Rb3Ti3O(PO4)3(P2O7) [Pca21, orthorhombic]
functional: PBE0
lattice parameter a: 18.418 Å
lattice parameter b: 6.307 Å
length of lattice vector c: 14.863 Å
experiment: a = 18.297, b = 6.304, c = 14.794 Å (orthorhombic, single crystal, 296.15 K, single-crystal XRD, on the paper's own axes)

C15 HfZn2 [Fd-3m]
functional: r²SCAN+D3
lattice parameter a: 7.243 Å
experiment: a = 7.32 Å (diffraction)

spinel Er2CdS4
functional: RPBE
lattice parameter a: 11.346 Å
experiment: a = 11.135 Å (spinel)

MnP-type PtSi
functional: DFT-PBE
lattice parameter a: 5.657 Å
lattice parameter b: 3.634 Å
length of lattice vector c: 5.986 Å
experiment: a = 5.577 Å (diffraction, on the paper's own axes)

M'-YTaO4
functional: r²SCANh
lattice parameter a: 5.108 Å
lattice parameter b: 5.449 Å
length of lattice vector c: 5.294 Å
unit-cell angle β: 96.46 °
experiment: a = 5.295, b = 5.46, c = 5.108 Å (M' monoclinic, 300 K, P2/a setting, powder XRD, on the paper's own axes)

eta-TiNi3
functional: LAK
lattice parameter a: 5.138 Å
length of lattice vector c: 8.355 Å
experiment: a = 5.106, c = 8.307 Å (eta, hexagonal)

Cs2W3O9(TeO3) [P63]
functional: r²SCAN+D3
lattice parameter a: 7.326 Å
length of lattice vector c: 12.383 Å
experiment: a = 7.328, c = 12.408 Å (296 K, diffraction)

Li2In2GeS6 [Cc, monoclinic]
functional: PBE+D3
lattice parameter a: 12.150 Å
lattice parameter b: 7.006 Å
length of lattice vector c: 12.137 Å
unit-cell angle β: 110.63 °
experiment: a = 12.165, b = 7.084, c = 12.131 Å (single crystal, 296 K, single-crystal diffraction, on the paper's own axes)